First-principles data

Compound	Space group	Case	experiment	Method	Computed E<sub>g</sub> [eV]
trigonal ordered In<sub>0.5</sub>Ga<sub>0.5</sub>N	No. 156	(11-20) facet, 10.1 Å film	In0.5Ga0.5N (alloy, wurtzite, P63mc): band gap = 1.75 eV (film, 295 K, optical absorption)	HSE06@PBE	1.65
monoclinic ordered Cs<sub>0.5</sub>Rb<sub>0.5</sub>	No. 11	(010) facet, 8.4 Å film	-	DFT (PBEsol)	0.00
alpha-GeTe	No. 160	(11-20) facet, 10.4 Å film	bulk GeTe (R3m): optical gap = 0.5 eV	HSE06@PBE	1.02
cubic tin sulfide (SnS<sub>2</sub>)	No. 227	(001) facet, 7.9 Å film	bulk SnS2 (CdI2 type, P-3m1): band gap = 2.22 eV (single crystal, 300 K, indirect, allowed transitions, optical absorption)	HSE06@PBE	1.82